Simulation summary

hybrid DFT (HSE06) gives Ca2Pd3O5 in P42/nmc a theoretical minimum direct band gap of 2.10 eV and a bandgap calculated with spin–orbit coupling (SOC) of 1.92 eV.
DFT (r2SCAN) gives tetragonal dicobalt silicide (Co2Si) in No. 140 an average volume per atom of 11 Å^3/atom. In experiments on Co2Si (Pnma), the volume is 10.89 Å³/atom (diffraction).
DFT (r2SCAN) gives AlSbO4 in Cmmm an average volume per atom of 10 Å^3/atom.
hybrid DFT (HSE06) gives CsInSb in C2/m a theoretical energy gap of 0.7 eV.